NaAgRh2O4 (space group P2/m) | r2SCAN | heat of formation -0.9 eV per atom
AsPS3 (space group R3m) | r2SCAN+rVV10 | heat of formation 0.0 eV per atom
CsNiCrI6 (space group F-43m) | r2SCAN+rVV10 | heat of formation -0.6 eV per atom
gallium(III) antimonide-I | HSE06 | heat of formation -0.3 eV per atom; vs observed: formation enthalpy -41.9 kJ/mol
rock-salt stannous selenide | vdW-DF-cx | heat of formation -0.4 eV per atom; vs observed: SnSe (Pnma): formation enthalpy -88.7 kJ/mol (298.15 K)
Ca3SiO (space group Pnma) | HSE06 | heat of formation -1.5 eV per atom
wurtzite-derived zinc antimony nitride | HSE06 | heat of formation 0.1 eV per atom
La5Ge3 (space group P6_3/mcm) | r2SCAN+rVV10 | heat of formation -0.8 eV per atom
CaHgCl4 (space group P-1) | r2SCAN+rVV10 | heat of formation -1.8 eV per atom
NaScSe2 (space group R-3m) | r2SCAN+rVV10 | heat of formation -1.8 eV per atom
Li3SrCo2P3 (space group P4mm) | r2SCAN | heat of formation -0.7 eV per atom
LaCuSi (space group P-6m2) | PBEsol | heat of formation -0.6 eV per atom
dilead trioxide (space group R-3) | r2SCAN | heat of formation -1.1 eV per atom; vs observed: Pb2O3 (P21/c): formation enthalpy -491.7 kJ/mol, or -1.019 eV/atom (298 K)
Ir4SnSi2 (space group I4/mcm) | r2SCAN | heat of formation -0.3 eV per atom
Ra2Pd2Cd (space group Immm) | r2SCAN | heat of formation -0.4 eV per atom
Tb2FeN3 (space group Immm) | r2SCAN | heat of formation -1.4 eV per atom
NbS2ICl (space group Cm) | r2SCAN+rVV10 | heat of formation -0.9 eV per atom
CsSb(BO3)2 (space group R-3c) | r2SCAN | heat of formation -2.2 eV per atom
TiOF2 (space group I4cm) | r2SCAN | heat of formation -3.5 eV per atom
Th2AsN2 (space group I4/mmm) | PBE | heat of formation -1.5 eV per atom
NaMnBi (space group P6_3mc) | r2SCAN+rVV10 | heat of formation -0.2 eV per atom
chalcopyrite lithium indium ditelluride | r2SCAN+rVV10 | heat of formation -0.7 eV per atom
CaPdSn (space group F-43m) | r2SCAN | heat of formation -0.7 eV per atom
ThZr3 (space group Pm-3m) | r2SCAN+rVV10 | heat of formation 0.1 eV per atom